Computed values

According to RPA@r2SCAN, rhombohedral Hf₃Al₂B₄ (space group R32) (remark: doubtful: the cell and its end members may not have kept one structure) has a ΔH_mix relative to HfB₂ (P6/mmm) and HfAl₂ (P6/mmm) of 295.4 meV per atom.

According to optB86b-vdW, rhombohedral Sn₄MgS₅ (space group R-3m) (fixed Pb₄MgS₅ cell) has an electronic density of states near the Fermi level (within about 0.2 eV) of 0.023 states/eV per atom.

According to PBEsol, tetragonal CoAlGe (space group P4/nmm) ((110) plane strained biaxially by -1%) has a mean atomic volume of 13.7 Å^3/atom.

At the HISS level, SnPb3STe2Se (space group Pm) shows a computed electronic band gap of 0.47 eV.

At the HSE06 level, beta-PtAl shows a computed electronic band gap of 0.00 eV. In the lab, PtAl (P213) shows a band gap of 0 eV (a metal, no gap).

According to optB86b-vdW, HfTiPt2W2 (space group Imm2) (remark: doubtful: it includes the strain energy of another functional's geometry) has an enthalpy of formation of -0.32 eV per atom.

At the r²SCAN level, monoclinic SnSiGe₂ (space group Pm) (uniaxial [010] strain of -1%) shows an a of 7.176 Å, a b-axis length of 4.091 Å, a unit-cell edge length c of 7.188 Å, a crystallographic density D_x of 4.880 g/cc, an avg. NN distance r_NN of 2.452 Å and a minimum first-shell distance around Si of 2.391 Å.

According to r²SCAN, monoclinic Ag₂SnPbBr₆ (space group Cm) ((001) plane strained biaxially by +2%) (remark: without LO-TO splitting) has a highest optical phonon frequency at Γ of 157 cm⁻¹.

At the r²SCAN level, tetragonal MgMnO₂ (space group P4/mmm) (remark: not the ground state) shows a net spin moment of 1.25 μB per atom.

According to optB88-vdW, orthorhombic W₂Ru₂CN (space group Imm2) (fixed Ti₂Ru₂CN cell) has an electronic density of states near the Fermi level (within about 0.2 eV) of 0.624 states/eV per atom.

According to HSE06+BSE, orthorhombic ZnV₂O₆ (space group Amm2) (at p = 2 GPa) has a ground-state direct-exciton binding energy of 1.274 eV and a spectral position of the lowest-energy bright exciton of 2.261 eV.

According to PET-OMAD-S (machine-learned potential), trigonal Cd₂ZnS₂Te (space group P3m1) (remark: without LO-TO splitting) has a highest optical phonon frequency at Γ of 301 cm⁻¹.

At the HSE06 level, orthorhombic RhPt₃ (space group Pmmm) shows an electronic density of states near the Fermi level (within about 0.2 eV) of 1.327 states/eV per atom and a mean Fermi speed of 3.728 10⁵ m/s.

At the MACE-MPA-0 (machine-learned potential) level, tetragonal Na₄GaI₅ (space group I4/m) shows a Hill shear modulus of 7.74 GPa, an isotropic Young's modulus in the Voigt–Reuss–Hill (VRH) scheme of 19.99 GPa, a Poisson's ratio ν_H in the Hill approximation of 0.291, an aggregate compressional wave velocity V_P of 2.658 km/s, a transverse wave speed c_T in a polycrystalline solid of 1.442 km/s and an elastic-constant Debye temperature T_D of 145.7 K.

At the PBEsol level, orthorhombic CaLaPdCu (space group Amm2) (remark: without LO-TO splitting) shows a highest optical phonon frequency at Γ of 183 cm⁻¹.

At the PBEsol level, trigonal CdAsP (space group P3m1) shows a Hill shear modulus of 23.29 GPa, an isotropic Young's modulus in the Voigt–Reuss–Hill (VRH) scheme of 62.18 GPa, a Poisson's ratio ν_H in the Hill approximation of 0.335, an aggregate compressional wave velocity V_P of 3.906 km/s, a transverse wave speed c_T in a polycrystalline solid of 1.946 km/s and an elastic-constant Debye temperature T_D of 240.9 K.

According to LDA, tetragonal Tl₂At₃ (space group I4₁/amd) (remark: doubtful: the k-mesh, or the interpolation on it, may be too coarse) has an electronic density of states near the Fermi level (within about 0.2 eV) of 0.136 states/eV per atom.

At the HISS level, SrAg2GaSn (space group I4mm) shows an electronic density of states near the Fermi level (within about 0.2 eV) of 0.348 states/eV per atom.

At the r2SCAN+D3(BJ) level, monoclinic GeBiTe₂Se (space group C2) ((001) plane strained biaxially by +0.5%) (remark: without LO-TO splitting) shows a highest optical phonon frequency at Γ of 300 cm⁻¹.

At the PBEsol level, NaSe (space group C2/m) shows a mean atomic volume of 24.2 Å^3/atom.

At the r²SCAN level, orthorhombic In₃Al₂P₄N (space group Imm2) shows a reciprocal of the direction-averaged inverse hole effective mass of 0.274 m_e.

According to r2SCAN+rVV10, VPdNi (space group P-6m2) has an electronic density of states near the Fermi level (within about 0.2 eV) of 0.712 states/eV per atom and a mean Fermi speed of 4.265 10⁵ m/s.

At the r²SCAN level, hexagonal LaAg₂Al₃ (space group P6/mmm) shows an enthalpy of formation of -0.42 eV per atom.

At the vdW-DF3-opt1 level, VP4 (space group C2/m) shows an electronic density of states near the Fermi level (within about 0.2 eV) of 0.370 states/eV per atom.

At the SevenNet-l3i5 (machine-learned potential) level, tetragonal Mn₂P (space group P4/nmm) (fixed Mn₂As cell) (remark: without LO-TO splitting) shows a highest optical phonon frequency at Γ of 353 cm⁻¹.

At the HSE06 level, rhombohedral Sc₂RuCo₃ (space group R-3m) shows a net spin moment of 0.89 μB per atom.

At the LDA level, NiZrF6 (space group R-3) shows a maximum site-projected spin moment of 1.700 μ_B.

According to MACE-MPA-0 (machine-learned potential), rhombohedral Pd₃Cu₂ (space group R-3m) (at p = 8 GPa) has a mean atomic volume of 13.6 Å^3/atom.

According to r²SCAN, Rb2MnF4 (space group I4/mmm) (remark: not the ground state; without LO-TO splitting) has a highest optical phonon frequency at Γ of 381 cm⁻¹.

At the PET-OMat-S (machine-learned potential) level, HfTiTa4 (space group F-43m) shows a C11 of 129.0 GPa, a C12 of 134.1 GPa and a C44 of 9.94 GPa.

According to PBEsol, tetragonal TaNbCu₃Al₃ (space group P4mm) has an electronic density of states near the Fermi level (within about 0.2 eV) of 0.520 states/eV per atom, a Hill shear modulus of 69.30 GPa, an isotropic Young's modulus in the Voigt–Reuss–Hill (VRH) scheme of 179.7 GPa, a C11 of 214.4 GPa, a C12 of 121.8 GPa and a C13 of 112.0 GPa.

According to PBEsol, NbRuPtAl (space group I-4m2) (remark: without LO-TO splitting) has a highest optical phonon frequency at Γ of 321 cm⁻¹.